formula & symmetry & case & functional & remark & result & experiment \\
\hline
Bi1 Rb2 S4 Y1 & P2/m, monoclinic & - & HSE06+D3 & - & calculated band gap 2.76 eV & - \\
Ir3SbS4 & Cc & - & r2SCAN+rVV10 & - & magnetic moment 0.00 μB/atom & - \\
Al3 B1 N4 & Pm, monoclinic & - & r2SCAN & - & density 3.31 g/cm³; energy above competing phases 231 meV/atom; cohesive energy 5.85 eV/atom & - \\
Cs1 Hg1 Sb1 & P6$_3$/mmc, hexagonal & - & HSEsol & - & density 6.43 g/cm³ & - \\
Ag2 Cd1 O4 & P2/c, monoclinic & - & r2SCAN & - & magnetic moment 0.00 μB/atom & - \\
Rb2I3Br3 & P21/m & - & r2SCAN+rVV10 & - & density 4.36 g/cm³; energy above competing phases 2 meV/atom; cohesive energy 2.36 eV/atom & - \\
Al1 Ga1 Th1 & P6$_3$/mmc, hexagonal & - & r2SCAN & - & volume 22.7 Å³/atom & - \\
Ge1 Hf2 O6 & C2, monoclinic & - & PBE & - & calculated band gap 3.78 eV & - \\
Ba2 Bi1 Mg1 Sb1 & Cmc2$_1$, orthorhombic & - & HSE06 & - & calculated least direct gap 1.20 eV; density 5.29 g/cm³; energy above competing phases -1 meV/atom & - \\
vanadium tetrasulphide & C2/c, monoclinic & - & r2SCAN+rVV10 & - & largest atomic moment 1.00 μB; magnetisation 0.00 T; lead of parallel spins over the best other order -137 meV per magnetic atom & - \\
NaBiF6 & R-3 & - & r2SCAN & - & density 4.59 g/cm³; cohesive energy 3.42 eV/atom & - \\
B2 Co2 Sc1 & I4/mmm, tetragonal & - & r2SCAN & - & shear modulus 139 GPa; Young's modulus 334 GPa & - \\
β-nickel dihydroxide & - & - & r2SCAN & - & formation energy -1.10 eV/atom & formation enthalpy -529.7 kJ/mol (298 K) \\
nickel(III) oxyhydroxide & C2/c, monoclinic & - & r2SCAN & - & largest atomic moment 1.59 μB; magnetisation 0.00 T; lead of parallel spins over the best other order -2 meV per magnetic atom & - \\
Li3Pt2Au7 & P4/mmm & - & r2SCAN & - & volume 15.8 Å³/atom & - \\
chlorine(V) fluoride & Cmc2$_1$, orthorhombic & - & diffusion Monte Carlo on cohesion (with LDA's fixed nodes) & - & cohesive energy by diffusion Monte Carlo 1.36 eV per atom & - \\
Cl1 Cr1 La1 O4 & C2/m, monoclinic & - & HSE06 & - & calculated least direct gap 3.14 eV & - \\
K5Ag3O4 & Fmm2 & - & r2SCAN & - & formation energy -0.96 eV/atom & - \\
O6 Se1 Te1 & R$\bar{3}$, rhombohedral & - & r2SCAN & - & density 6.01 g/cm³; cohesive energy 3.28 eV/atom & - \\
iron(III) phosphate & I$\bar{4}$, tetragonal & start: r²SCAN & G0W0@r2SCAN & - & band gap by G0W0 from r2SCAN 5.08 eV; least direct gap within one spin by G0W0 from r2SCAN 5.13 eV; splitting of the conduction edge between the spins by G0W0 from r2SCAN 0.00 eV; splitting of the valence edge between the spins by G0W0 from r2SCAN 0.00 eV & - \\
Ca1 O2 Yb1 & R$\bar{3}$m, rhombohedral & - & PBE0 & - & calculated least direct gap 2.12 eV; density 7.18 g/cm³ & - \\
Bi1 Cs6 F2 Hg1 & Fm$\bar{3}$m, cubic & - & r2SCAN & - & largest atomic moment 0.33 μB; magnetisation 0.03 T; size of the spin polarisation at Fermi level 70 %; lead of parallel spins over the best other order 15 meV per magnetic atom & - \\
Ag1 O2 Rb3 & Ibam, orthorhombic & - & HSE06 & - & calculated least direct gap 2.93 eV & - \\
LiIn & Fd-3m & - & r2SCAN & - & volume 19.9 Å³/atom & volume 19.53 Å³/atom (diffraction) \\
ErNbO4 & C2/c & - & G0W0@r2SCAN & 4f levels left out & least direct gap by G0W0 from r2SCAN 5.91 eV; excess of the least direct gap over the band gap by G0W0 from r2SCAN 0.15 eV & - \\
Nb3 Ru4 Zr1 & Im$\bar{3}$m, cubic & - & PBE & - & calculated band gap 0.00 eV & - \\
BiCdWO4(AsO4) & I-4 & - & HSE06 & - & calculated band gap 4.21 eV & - \\
Ag7V2O2Br9 & Immm & - & r2SCAN+U+rVV10 & - & largest atomic moment 1.64 μB; magnetisation 0.00 T; size of the spin polarisation at Fermi level 0.0 %; lead of parallel spins over the best other order -8 meV per magnetic atom & - \\
In1 La3 Os1 & Pm$\bar{3}$m, cubic & - & r2SCAN & - & volume 34.0 Å³/atom & - \\
scheelite-type barium tungsten oxide & - & - & DD-r2SCANH with spin-orbit coupling & - & calculated band gap 7.87 eV & - \\
lead(II) metavanadate & C2/m, monoclinic & - & r2SCAN+rVV10 & - & mean voltage with Li down to 0.05 V 1.06 V; capacity for Li down to 0.05 V 1042 mAh/g; change of volume with Li down to 0.05 V 111 % & - \\
As2 Eu1 Ir2 & I4/mmm, tetragonal & - & PBE & - & largest atomic moment 6.83 μB; magnetisation 0.00 T; size of the spin polarisation at Fermi level 0.0 %; lead of parallel spins over the best other order -24 meV per magnetic atom & - \\